crystal  space group  theory  remark  result  lab value
TaMn4Fe3  P-3m1, #164  r2SCAN  the magnetic order is undecided  maximum on-site magnetic moment 3.60 μB; magnetization 0.00 T; magnitude of the spin polarization at the Fermi level 0.0 %; E(lowest non-FM order) − E(FM) -111 meV per magnetic atom  -
GdTiGe  P4/nmm  r2SCAN  -  maximum on-site magnetic moment 7.31 μB; magnetization 0.00 T; magnitude of the spin polarization at the Fermi level 0.0 %; E(lowest non-FM order) − E(FM) -18 meV per magnetic atom  GdTiGe (I4/mmm): saturation moment per atom = 2.333 μB (polycrystal, 10 K, saturation magnetisation)
MgNi2MnO4  P2, #3  r2SCAN+U  -  maximum on-site magnetic moment 4.22 μB; magnetization 0.30 T; E(lowest non-FM order) − E(FM) -69 meV per magnetic atom  -
Cr2F9  P1, #1  r2SCANh  -  maximum on-site magnetic moment 1.46 μB; magnetization 0.25 T  -
PuB6  Pm-3m  PBE  -  maximum on-site magnetic moment 5.00 μB; magnetization 0.00 T; magnitude of the spin polarization at the Fermi level 0.0 %; E(lowest non-FM order) − E(FM) -98 meV per magnetic atom  -
LiCrSe2  P-3m1, #164  r2SCAN+rVV10  the magnetic order is undecided  maximum on-site magnetic moment 2.92 μB; magnetization 0.48 T; E(lowest non-FM order) − E(FM) 0.0 meV per magnetic atom  -
NaTcO(PO4)  Pna21  r2SCAN  -  maximum on-site magnetic moment 1.60 μB; magnetization 0.36 T  -
FeRh8  P-3m1, #164  r2SCAN  the magnetic order is undecided  maximum on-site magnetic moment 3.17 μB; magnetization 0.32 T; magnitude of the spin polarization at the Fermi level 9 %; E(lowest non-FM order) − E(FM) 0.0 meV per magnetic atom  -
Li2CuW2O8  P-1, #2  r2SCAN  -  maximum on-site magnetic moment 0.69 μB; magnetization 0.00 T; E(lowest non-FM order) − E(FM) -2 meV per magnetic atom  ordered moment = 0.65 μB (for Cu, 1.5 K, neutron powder diffraction)
Gd3BiO3  C2/m, #12  r2SCAN  the magnetic order is undecided  maximum on-site magnetic moment 6.86 μB  -
KCu2ClF5  Ima2, #46  r2SCAN+rVV10  -  maximum on-site magnetic moment 0.97 μB; magnetization 0.00 T; magnitude of the spin polarization at the Fermi level 32 %; E(lowest non-FM order) − E(FM) -49.4 meV per magnetic atom  -
L10 MnRh  -  PBE  -  maximum on-site magnetic moment 3.04 μB; magnetization 0.00 T; magnitude of the spin polarization at the Fermi level 0.0 %; E(lowest non-FM order) − E(FM) -202 meV per magnetic atom  ordered moment = 2.3 μB (tetragonal CuAu (L1_0) type, for Mn, 77 K, neutron diffraction)